Simulation summary

Compound & Symmetry & System & measured & Method & Remark & Result \\
\hline
rhombohedral TiAl2GaO6 (titanium aluminum gallium oxide) & R3 & - & - & RPBE & doubtful & density of states N(E) averaged over approximately E_F ± 0.4 eV 0.314 states/eV per atom; spin polarisation of the electronic states near the Fermi level 98.91 % \\
InGa2Al2As5 & Cm & - & - & HSE06 & - & calculated energy gap 1.33 eV \\
B2 CoFe & Pm-3m & (110) surface, 7.9 Å film & - & LDA & doubtful: it includes the strain energy of another functional's geometry & E_surf 3.04 J m⁻² \\
hexagonal intermetallic ZrTi2 & P6/mmm & neutral vacancy on the titanium sublattice, 36-atom simulation cell, Zr-rich chemical potentials & - & PBE & doubtful: it includes the strain energy of another functional's geometry & formation energy 1.41 eV \\
scheelite-type PbWO4 & - & (001) slab, 11.9 Å thick layer & - & MS2 & - & conduction band minimum below the vacuum level 4.18 eV \\
Li4NCl & R-3m & (11-20) surface, 5.4 Å film & - & revPBE & - & conduction band minimum below the vacuum level 0.97 eV \\
tetragonal intermetallic TaIrCo2 & P4/mmm & titanium replacing tantalum, doped with 25% titanium & - & WC & - & density of states N(E) averaged over approximately E_F ± 0.4 eV 0.896 states/eV per atom \\
cuprite-type Ag2O & Pn-3m & - & - & vdW-DF-cx & - & calculated HOMO-LUMO gap 0.138 eV \\
AuInTe2 & R3m & (11-20) surface, 9.1 Å film & - & PBE+D3 & - & calculated E_g (direct) 0.797 eV \\
Ca2Mg2OF6 & Pmmn & - & - & HSE06 & doubtful: it includes the strain energy of another functional's geometry & ΔH_mix relative to Mg4OF6 (P42/nmc) and Ca4OF6 (P42/nmc) 40.89 meV/atom \\
rock-salt TiC & Fm-3m & (001) surface, 10.7 Å film & work function = 3.8 eV ((001) face, experiment quoted from Oshima et al.) & PBEsol & - & electron work function 4.70 eV \\
orthorhombic ordered Ba0.5Sr0.5TiO3 & Amm2 & zirconium replacing titanium, 1/6 substitution & - & r2SCAN & - & substitution energy -0.65 eV \\
tetragonal FeSe (iron selenide) & P4/nmm & antimony replacing selenium, doped with 25% antimony & - & rev-vdW-DF2 & doubtful: the cells may be in different spin or electronic states, so their differences needn't come from the stated change & density of states N(E) averaged over approximately E_F ± 0.4 eV 0.975 states/eV per atom; spin polarisation of the electronic states near the Fermi level -31.68 %; M_tot per cell 2.651 Bohr magnetons; largest single-site spin moment (m_max) 0.741 Bohr magnetons \\
orthorhombic FeNiSi2 (iron nickel silicide) & Pmn2_1 & (010) slab, 10.6 Å thick layer & - & PBEsol & doubtful & electron work function 4.98 eV \\
rhombohedral Li2ZrTeO6 & R3 & niobium replacing tellurium, 1/4 substitution & - & PBEsol & - & M_tot per cell 0.999 Bohr magnetons; largest single-site spin moment (m_max) 0.163 Bohr magnetons \\
triclinic ordered In0.25Ga0.5Al0.25Sb & P1 & neutral gallium self-interstitial, 32-atom cell, chemical potentials of the pure elements & - & PBEsol & doubtful & formation energy 1.26 eV \\